Al3P2As (space group #44) by GGA-PBEsol (remark: doubtful) -> mean electron effective mass 0.31 electron masses
NbZrHfN3 (space group #186) by OFR2 -> density of states within about 0.4 eV of the Fermi level 0.237 states/eV per atom
Na2CaSnCl6 (space group R3) by HSE (remark: without LO-TO splitting) -> highest zone-center phonon frequency 229 cm⁻¹
Rb3InP2 (space group Ibam), on the lattice of K3InP2 by sX-LDA -> calculated band gap 1.03 eV
LiNbOsSi (space group F-43m) by mBEEF -> formation energy -0.52 eV per atom
ordered Ga0.5Al0.5BAs2 (space group #38) by GGA-PBEsol -> calculated smallest direct gap 0.570 eV
SnBrI3 (space group P21) by optB88-vdW (remark: doubtful: it includes the strain energy of another functional's geometry) -> formation energy -0.76 eV per atom
ordered Ti0.5Zr0.5SnSb (space group #99) by DFT-LDA -> calculated band gap 0.00 eV
CuScO2 (space group #12) by SevenNet-l3i5 (machine-learned potential) -> volume 13.0 Å³ per atom [observed: CuScO2 (P63/mmc): volume = 12.78 Å³/atom (11 K, diffraction)]
ordered InP0.6As0.4 (space group #119) by PET-OMat-S (machine-learned potential) -> volume 27.7 Å³ per atom
SnAu2Sb (space group #160) by MACE-MPA-0 (machine-learned potential) -> elastic constant C44 15.50 GPa, Poisson's ratio (Hill average) 0.433, longitudinal speed of sound in a polycrystal 2.717 km/s, transverse speed of sound in a polycrystal 0.935 km/s, elastic Debye temperature 108.9 K
GaSnAgF6 (space group #149) by r²SCAN -> mean electron effective mass 0.60 electron masses
Ga2InN2Sb (space group #8) by AM05 (remark: doubtful) -> density of states within about 0.4 eV of the Fermi level 0.173 states/eV per atom
B19 IrMo, -2% biaxial strain in the (001) plane by GGA-PBEsol -> longest distance from Ir to its first shell of neighbours 2.799 Å, strain normal to the (001) plane 1.307 %
Zr4Fe2Pt2Bi3Sb (space group C2) by HSE -> calculated band gap 1.43 eV
SeOF2 (space group #29), at 8 GPa by GW (G₀W₀@r²SCAN) -> calculated band gap 5.67 eV